## Ge$_{2}$SnN$_{4}$ (space group R3m, no. 160)
HSE06 results
calculated E$_{g}$: 2.3 eV

## CaAg$_{2}$Ga (space group R$\bar{3}$m, no. 166)
r2SCAN results
calculated E$_{g}$: 0.0 eV

## ZrPt$_{3}$B (space group Pm$\bar{3}$m, no. 221)
HSE06 results
calculated E$_{g}$: 0.0 eV

## ordered Ga$_{0.75}$Al$_{0.25}$As (space group P$\bar{4}$3m, no. 215), on the lattice of Ga3AlP4
HSE06 results
calculated E$_{g}$: 1.9 eV
experiment: Ga0.75Al0.25As (alloy, F-43m): band gap 1.81 eV (film, 300 K, direct, reflectivity)

## KAsS$_{2}$ (space group P$\bar{3}$m1, no. 164)
revPBE0 results
calculated E$_{g}$: 2.1 eV

## ordered Mg$_{0.5}$Hg$_{0.5}$Te (space group P3m1, no. 156), at 2 GPa
HSE06 results
calculated E$_{g}$: 1.1 eV

## ordered GaP$_{0.5}$As$_{0.5}$ (space group P3m1, no. 156), +1.12% shear strain between [11-20] and [1-100]
PBE0-1/3 results
calculated E$_{g}$: 2.7 eV
experiment: unstrained GaP0.5As0.5 (alloy, F-43m): band gap 2.0 eV (300 K)

## Pb2CdS3 (space group Immm), +3% biaxial strain in the (001) plane
r2SCAN results
calculated E$_{g}$: 0.8 eV

## VSe$_{2}$ (vanadium diselenide) (space group R3m, no. 160)
HSE06+D3(BJ) results
calculated E$_{g}$: 0.6 eV

## RaIn$_{2}$Br$_{6}$ (space group R3, no. 146)
HSE06+D3(BJ) results
calculated E$_{g}$: 3.5 eV

## Cd$_{2}$Zn$_{2}$Se$_{3}$Te (space group Pm, no. 6), +6.75% shear strain between [001] and [010]
HLE16 results
calculated E$_{g}$: 1.7 eV

## otavite (CdCO3) (space group R-3c), at 3 GPa
PBEsol results
calculated E$_{g}$: 2.9 eV

## MgRuIn (space group Pmmm, no. 47)
r²SCAN+SOC results
calculated E$_{g}$: 0.0 eV

## InGeSbI$_{6}$ (space group P312, no. 149)
HSE06 results
calculated E$_{g}$: 1.5 eV

## Au3AgCu2 (space group P4/mmm)
SG4 results
calculated E$_{g}$: 0.0 eV

## ordered Ga$_{0.5}$Al$_{0.5}$Sb (space group P2/m, no. 10)
r2SCAN results
remark: doubtful: the gap is so narrow that the bands may be crossed or inverted
calculated E$_{g}$: 0.1 eV